DFT results

We ran PBEsol on BaNa2GeSSe3 (space group Cm, monoclinic) (+1% (001) biaxial strain) and found that its volume per atom is 26 A^3/atom.
When MgCd3Zn2S6 (space group P3m1, trigonal) (-3% (11-20) biaxial strain) is calculated with HSE06, the volume per atom is 23 A^3/atom.
When Hf2PdAs4 (space group P-4m2, tetragonal) is calculated with PBEsol, the volume per atom is 18 A^3/atom.
When tetragonal GeS2 (space group I-42d) is calculated with SOGGA, the volume per atom is 23 A^3/atom. In experiments on it, the volume is 22.88 Å³/atom (diffraction).